Simulation summary

PBE run on α-caesium antimony chloride in P321 finished: volume = 36.2 Å³/atom; vs lab value: volume 33.68 Å³/atom (diffraction)
r2SCAN run on trigonal Ba₃Y₂Th₃O₁₂ in P-3m1 finished: volume = 16.4 Å³/atom
PBE run on trigonal aluminum fluoride oxide in P-3 finished: volume = 11.0 Å³/atom
PBE run on tetragonal CeCr₂Si₂C in P4/mmm finished: volume = 13.9 Å³/atom; vs lab value: volume 14.20 Å³/atom (diffraction)